Calculated properties

DFT-PBEsol predicts that TiTa2Se4 (C2/m) has a formation energy of -0.9 eV/atom.
DFT-HSE06 gives SrGeF6 (#148) a formation energy of -3.2 eV/atom.
DFT-r2SCAN gives BeZn3Te4 (#115) a formation energy of -0.5 eV/atom.
DFT-PBEsol predicts that Sn4N2TeSe (P-6m2) has a formation energy of 0.2 eV/atom.
DFT-PBEsol predicts that AuAgSn4 (#12) has a formation energy of -0.1 eV/atom.
DFT-PBEsol gives PuPt (#221) a formation energy of -0.8 eV/atom.
DFT-r2SCAN gives Zr2Ag2Ga3Sn (#69) a formation energy of -0.4 eV/atom.
DFT-r2SCAN predicts that LaAgSeTe (R-3m) (remark: doubtful: it includes the strain energy of another functional's geometry) has a formation energy of -1.4 eV/atom.
MS1 predicts that Ba2Pt4Sn3Bi (#115) has a formation energy of -0.8 eV/atom.
MS0 gives TiNbF6 (Fm-3m) (remark: doubtful) a formation energy of -3.1 eV/atom.
DFT-r2SCAN predicts that ZrNiGe2 (#129) has a formation energy of -0.6 eV/atom.
DFT-PBEsol gives FeSnNi6 (#123) a formation energy of -0.1 eV/atom.
DFT-r2SCAN gives Li2MgBr4 (#65) a formation energy of -1.8 eV/atom.
DFT-PBEsol gives Rb2ZnCdAs2 (P-4m2) a formation energy of -0.4 eV/atom.
DFT-HSE06 gives MnOBr (#59) (remark: doubtful: it includes the strain energy of another functional's geometry) a formation energy of -1.4 eV/atom.
DFT-HSE06 gives Au2Pb (#225) a formation energy of 0.2 eV/atom. When Au2Pb (Fd-3m) is measured, the formation enthalpy is -9.3 kJ/mol (298 K, drop solution calorimetry in liquid lead).
DFT-r2SCAN predicts that ScRhGa (#62) has a formation energy of -0.9 eV/atom.
RPA@r²SCAN predicts that LaAlP2O6 (R-3m) (remark: doubtful: it includes the strain energy of another functional's geometry) has a formation energy of -2.8 eV/atom.
DFT-r2SCAN predicts that NiNbGe2 (#129) (ferromagnetic order) (remark: doubtful: it includes the strain energy of another functional's geometry) has a formation energy of -0.4 eV/atom.
DFT-r2SCAN predicts that Pt3AgSi6 (#166) has a formation energy of -0.3 eV/atom.
PET-OMat-S (machine-learned potential) predicts that Ce2Pt4ZnSn3 (#115) has a formation energy of -0.8 eV/atom.
DFT-HSE06 predicts that Cu4FeSi2S7 (#5) (remark: not the ground state) has a formation energy of -0.6 eV/atom.
DFT-r2SCAN predicts that Y5Sc3Sb8 (#166) has a formation energy of -1.3 eV/atom.
PET-OMAD-S (machine-learned potential) predicts that TiMo3Se2Te6 (#156) (remark: doubtful: it includes the strain energy of another functional's geometry) has a formation energy of -0.4 eV/atom.